DFT results

Task: estimate the DFT-HSE06 result for monoclinic Ga₃RhO₆ in C2/m.
Answer: calculated electronic band gap 3.22 eV

Q: What does HSE06 with spin-orbit coupling give for kesterite copper cadmium germanium sulfide?
A: The calculated electronic band gap is 1.66 eV.
Experimentally, Cu2CdGeS4 (orthorhombic wurtzite-like, Pmn21) has a band gap of 2.05 eV (quoted from earlier experiment).

Q: What does DFT-HSE06 give for orthorhombic KGe₃P₃ in Pbam?
A: The calculated electronic band gap is 1.92 eV.

Q: What does DFT-HSE06 give for tetragonal Ag₂MgGeO₄ in I4̄?
A: The calculated electronic band gap is 1.97 eV.

Task: estimate the DFT-HSE06 result for rhombohedral GeSe (germanium monoselenide) in R3̄m.
Answer: calculated electronic band gap 0.66 eV
Measurements on GeSe (Pnma) find a band gap of 1.0 eV (single crystal, optical absorption).

Task: estimate the DFT-r2SCAN result for orthorhombic LiCu₂Te₂ in Pmma.
Answer: calculated electronic band gap 0.00 eV

Q: What does DFT-HSE06 give for monoclinic CaGa₂SiO₆ in P2₁/c?
A: The calculated electronic band gap is 5.35 eV.

Q: What does DFT-HSE06 give for Ga2SeS in P63mc?
A: The calculated electronic band gap is 2.11 eV.

Task: estimate the DFT-r2SCAN result for cubic BaPbHf₂O₆ in Fm3̄m.
Answer: calculated electronic band gap 3.57 eV

Q: What does G0W0 with spin-orbit coupling give for monoclinic GaAsO₄ (gallium orthoarsenate) in P2₁/c?
A: The calculated electronic band gap is 5.64 eV.

Q: What does DFT-HSE06 give for Sr2MgN2 in P21/m?
A: The calculated electronic band gap is 0.64 eV.

Task: estimate the DFT-r2SCAN result for monoclinic MgZn₇Sc₄Ti₈Ta₄O₄₀ in P2.
Answer: calculated electronic band gap 2.89 eV

Q: What does r²SCAN+rVV10 give for trigonal Cd₂I₃ in P3̄m1?
A: The calculated electronic band gap is 2.08 eV.

Task: estimate the DFT-r2SCAN result for tetragonal BaAg₂As₂ in I4/mmm.
Answer: calculated electronic band gap 0.00 eV

Q: What does DFT-HSE06 give for rhombohedral MgAl₂ZrN₄ in R3̄m?
A: The calculated electronic band gap is 2.73 eV.

Q: What does HSE06+D3 give for orthorhombic PdSiO₃ in Pmma?
A: The calculated electronic band gap is 3.13 eV.